zinc-blende InP (F-43m) was studied in PW91, where its volume equals 26.8 Å³/atom. Experiment gives InP (F-43m) a volume of 25.41 Å³/atom (diffraction).
wurtzite Si0.5Ge0.5 was studied in r²SCAN, where its volume equals 21.4 Å³/atom.
CoAl (P213) was studied in r²SCAN, where its volume equals 11.9 Å³/atom.
Within PBE, zinc-blende GaAs (-1.5% isotropic strain within the (001) plane) is found to have a volume of 23.4 Å³/atom. As measured, unstrained GaAs (F-43m) has a volume of 22.59 Å³/atom (diffraction).
YScTa2O8 (P2) (uniaxial strain ε = +0.8% along [010]) was studied in PBEsol, where its longest distance from Y to its first shell of neighbours equals 2.326 Å and its mean transverse strain equals -0.173 %.
Within r²SCAN, HgZn3S4 (Pm) is found to have a theoretical smallest direct gap of 1.566 eV.
AgNaHI (P4mm) was studied in PBE, where its lowest optical phonon at the zone centre (negative if imaginary) equals -577.8 cm⁻¹.
Within LDA, ordered Ge0.3Si0.7 (Imm2) (at 2 GPa) is found to have a volume of 19.8 Å³/atom.